formula; space group; system; method; remark; theoretical direct band gap [eV]; experiment
rhombohedral HfZrO4; R-3m, no. 166; -; r²SCAN; -; 4.099; -
trigonal InAl2P3; P3m1, no. 156; -; LAK; -; 2.761; -
monoclinic Sc3InN4; C2/m, no. 12; -; PBE; -; 1.440; -
orthorhombic SnSiO4; Cmmm, no. 65; -; HSEsol; -; 3.965; -
monoclinic Ga3AlO6; Cm, no. 8; -2% uniaxial deformation along [010]; PBEsol; -; 2.756; Al0.5Ga1.5O3 (alloy, monoclinic beta, C2/m): band gap = 5.15 eV (film, XPS energy loss onset)
3R-MoS2; -; under 2 GPa pressure; WC; -; 1.812; -
Ge2Si; I-4m2; +2% biaxial strain in the (110) plane; PBE0@PBE; -; 1.624; -
InGaSe2; -; sheet; PBEsol; -; 1.618; -
ε-GaTe; P-6m2; -; HSE06@PBE; -; 1.061; GaTe (P63/mmc): smallest direct gap = 1.45 eV (film, optical transmission)
rhombohedral KLiTa2O6; R3, no. 146; -; HSE06; -; 4.349; -
tetragonal PbSrZr2O6; P4/mmm, no. 123; -; HSE06@PBE; -; 4.457; -
LiBiF6; R-3; -; GW (G0W0 from PBE); -; 6.226; -
tetragonal Ag2PbGeSe4; I-4, no. 82; -; PBE; -; 1.018; -
TiSi2C3; P63mc; -; rSCAN; -; 1.379; -
trigonal Ge7Si; P3m1, no. 156; -2.25% uniaxial deformation along [11-20], cell otherwise fixed; r²SCAN; -; 0.421; -
monoclinic SnWO5; Pm, no. 6; -; PBE; -; 1.055; -
Rb2Pd3Se4; Fddd; +1% uniaxial strain along [010]; vdW-DF-C09; -; 1.015; -
In3GaSe4; -; sheet; HSE06@PBE; -; 2.541; -
monoclinic HfSi3O8; C2/m, no. 12; -; HSE06@PBE; -; 5.513; -
orthorhombic Sc3TaO7; C222_1, no. 20; -0.8% isotropic strain within the (010) plane; PBE; -; 3.467; -
trigonal In2AlSb3; P3m1, no. 156; -; GW (G0W0 from PBE); -; 0.685; -
Rb2Te; Fm-3m; on the lattice of Rb2Se; PBE; -; 2.555; -
cubic LiMgAs; F-43m, no. 216; -; HSE06@PBE; -; 2.350; -
MgCdSe2; R3m; on the lattice of MgZnSe2; LDA; -; 1.501; -
Hf3ZrO8; Amm2; on the lattice of Hf3TiO8; PBEsol; -; 4.514; -
TaVMoO8; Cm; -0.75% biaxial strain in the (010) plane; PBEsol; -; 1.526; -
Ga5PAs4; R3m; -; r²SCAN; -; 1.132; GaP0.2As0.8 (alloy, F-43m): band gap = 1.67 eV (polycrystal, 1e+17 carriers per cm³, 300 K, direct, electroreflectance)
cubic Ba2SrSeO6; Fm-3m, no. 225; -; HSE06@PBE; -; 4.545; -
Al4As3Sb; Pmm2; -1.6% biaxial strain in the (100) plane; PBEsol0; -; 2.320; -
Te; P3121; -; LDA (VWN); doubtful: the gap is so narrow that the bands may be crossed or inverted; 0.117; band gap = 0.34 eV (at 10 K, by optical absorption, on a single crystal)
cubic Tl3SbCl6; Fm-3m, no. 225; -; HSE06@PBE; -; 2.043; -
hexagonal KLiTe2; P6_3/mmc, no. 194; under 3 GPa pressure; HSE06; -; 0.441; -